Simulation summary

Compound	Symmetry	Case	Theory	Remark	Computed min. direct gap [eV]	measured
δ-GaSe	P63mc	-	PBE+D3(BJ)	-	0.808	GaSe (P63mc): band gap 3.5 eV (film, 1 layer, 77 K, scanning tunnelling spectroscopy)
Cu3NaO2	R-3m, rhombohedral	-	DFT-r2SCAN	-	1.516	-
ordered GaP0.8As0.2	Imm2, orthorhombic	-	RPBE	-	1.390	GaP0.8As0.2 (alloy, F-43m): smallest direct gap 2.44 eV (polycrystal, 1e+17 carriers per cm³, 300 K, electroreflectance)
Sn3HfS3Se5	Pm, monoclinic	-	DFT-HSE06	doubtful: the step to a band edge, which was taken from another method's bands, may not hold here	0.806	-
ordered PbZr0.6Ti0.4O3	R3m, rhombohedral	-	DFT (LDA)	-	2.610	-
PtSnS4	P2/m, monoclinic	-	optB86b-vdW	-	1.067	-
In5BP6	Cm, monoclinic	-	HSE06@PBE	-	1.261	-
ordered Hf0.25Zr0.75O2	P-4m2, tetragonal	-2.4% equibiaxial strain in (001)	GW (G₀W₀@PBE)	-	5.913	-
ordered InGa0.5Al0.5O3	R3, rhombohedral	under uniaxial strain of +3% in the [11-20] direction	GW (G₀W₀@PBE)	-	3.534	-
ZrTiO4	Cmmm	-1.6% biaxial strain in the (100) plane	GW (G₀W₀@PBEsol)	-	3.858	unstrained ZrTiO4 (alloy, Pbcn): band gap 3.65 eV (diffuse reflectance at room temperature)
GaIn2N3	Imm2, orthorhombic	-	HSEsol	-	1.020	-
GaAl2In3Se4Te2	-	sheet, +3% uniaxial strain along the shortest lattice vector, other dimensions fixed	PBE0@PBE	-	2.970	-
CaH4CdO4	-	sheet	HSE03	-	4.125	-
Al3P2Sb	Imm2	-	GW (G₀W₀@PBE)	-	1.459	-
zirconium(IV) chloride	P2/c, monoclinic	-	PBE+D3(BJ)	-	3.579	-
potassium hexafluoronickelate	Fm-3m, cubic	-	DFT-r2SCAN	-	2.399	-